Simulation summary

Task: estimate the GFN1-xTB (tight binding) result for Al₂Ga₂As₃Sb [Cmm2] (uniaxially strained by +2% along [010]).
Answer: E_strained − E_unstrained 1.962 meV atom⁻¹ and longitudinal stress in uniaxial tension (+) or compression (−) 1.310 GPa

Task: estimate the DFT-LDA result for RbKH₂F₄ [I422].
Answer: mean atomic volume 13 A^3/atom

Task: estimate the SCAN result for delta-SnAu.
Answer: mean atomic volume 22 A^3/atom
As measured, it has a volume of 22.35 Å³/atom (diffraction).

Task: estimate the DFT-LDA result for AlPOSe₃ [P1] (remark: doubtful: it includes the strain energy of another functional's geometry).
Answer: heat of formation -0.9 eV per atom

Task: estimate the DFT (PBEsol) result for V2Fe [P-3m1] (at 2.5 GPa).
Answer: N(E) within ~0.2 eV of EF 0.584 states/eV per atom

Q: What does DFT (r2SCAN) give for Cu₇Rh [Fm3̄m]?
A: The mean atomic volume is 12 A^3/atom.

Q: What does PET-MAD-S 1.6 (machine-learned potential) give for CuHg₃ [I4/mmm]?
A: The lowest optical-branch frequency at the BZ center (negative for an imaginary mode) is -35.93 cm^-1.

Q: What does HSE12s give for Mo₄TaW [Cmmm]?
A: The mean atomic volume is 16 A^3/atom.

Q: What does DFT-LDA give for CuAgCdSiSe2Te2 [P1]?
A: The energy relative to the composition-weighted average of Cu₂CdSiSe₂Te₂ and Ag₂CdSiSe₂Te₂ in their C2 forms is -0.365 meV atom⁻¹.

Q: What does DFT (PBEsol) give for RuMgO₄Cl [C2/m]?
A: The heat of formation is -1.2 eV per atom.

Task: estimate the BEEF-vdW result for CaC₄Se₄ [I4₁/amd].
Answer: mean atomic volume 28 A^3/atom

Task: estimate the PET-OMat-S (machine-learned potential) result for TiNbTa₂N₄ [Pmm2].
Answer: lowest optical-branch frequency at the BZ center (negative for an imaginary mode) 179.5 cm^-1

Q: What does optPBE-vdW give for TeS [P1] ((001)-plane biaxial strain: -2%)?
A: The mean atomic volume is 29 A^3/atom.

Q: What does r²SCAN+SOC give for Cd₃Mg₃S₄Te₂ [P3m1]?
A: The heat of formation is -1.0 eV per atom.

Task: estimate the optB88-vdW result for Ga₂AlNO₇ [Cm] (remark: doubtful).
Answer: effective mass of electrons 5.74 m_e

Q: What does HSE12 give for InNi₂PdSb [P3m1]?
A: The mean atomic volume is 16 A^3/atom.

Task: estimate the DFT (r2SCAN) result for TlNaS₅ [Cm].
Answer: low-frequency dielectric constant 11

Task: estimate the DFT (r2SCAN) result for SrH₂CdO₂Cl₂ [P3m1].
Answer: lowest optical-branch frequency at the BZ center (negative for an imaginary mode) 46.69 cm^-1

Task: estimate the hybrid DFT (HSE06) result for LaScF6 [Fm-3m] (on the lattice of LaGaF6).
Answer: calculated min. direct gap 9.556 eV

Task: estimate the DFT (PBEsol) result for Pd₂Ca₃ [Immm] (with the lattice vectors of Ca₃Ag₂).
Answer: ρ(300 K) 25 μΩ-cm

Task: estimate the DFT (PBEsol) result for Hg₃BeS₄ [P4̄3m].
Answer: heat of formation -0.4 eV per atom

Q: What does MACE-MPA-0 (machine-learned potential) give for AlCd₂NaS₄ [I4̄2m]?
A: The heat of formation is -0.9 eV per atom.

Q: What does DFT (r2SCAN) give for HfTaWMo [Pmmm] (on the lattice of TiTaWMo) (remark: without LO-TO splitting)?
A: The highest-frequency Γ mode without LO–TO splitting is 233 cm^-1.

Task: estimate the DFT (PBEsol) result for Al₃Ga₄P₃Sb₄ [R3m].
Answer: arithmetic mean of the Voigt and Reuss shear moduli 33.70 GPa, VRH Young's modulus 85.55 GPa, elastic tensor component C11 108.9 GPa, elastic tensor component C12 40.83 GPa, elastic tensor component C13 32.28 GPa and elastic tensor component C33 127.8 GPa

Task: estimate the DFT (r2SCAN) result for Cd₂MgSe₂Te [Imm2].
Answer: lowest optical-branch frequency at the BZ center (negative for an imaginary mode) 43.50 cm^-1

Q: What does r²SCAN+rVV10 give for InPt₂F₈ [C2/m]?
A: The lowest optical-branch frequency at the BZ center (negative for an imaginary mode) is -61.57 cm^-1.

Q: What does mBJ give for HfSiO₄ (hafnium(IV) silicate) [I4₁/amd]?
A: The calculated min. direct gap is 7.377 eV.

Task: estimate the PBEsol+D3(BJ) result for ordered Ga₀.₅Al₀.₅N [P4/mmm].
Answer: mean atomic volume 9 A^3/atom

Q: What does BLYP give for Ir₂BaAs₂ [I4/mmm]?
A: The calculated Eg is 0.0 eV.

Q: What does MACE-MPA-0 (machine-learned potential) give for GeP₂ (germanium diphosphide) [Pa3̄] (remark: without LO-TO splitting)?
A: The highest-frequency Γ mode without LO–TO splitting is 464 cm^-1.

Task: estimate the DFT-LDA result for CuKS [Cmcm].
Answer: mean atomic volume 28 A^3/atom

Q: What does PET-MAD-S 1.6 (machine-learned potential) give for In₅GaP₄Bi₂ [P3m1]?
A: The mean atomic volume is 28 A^3/atom.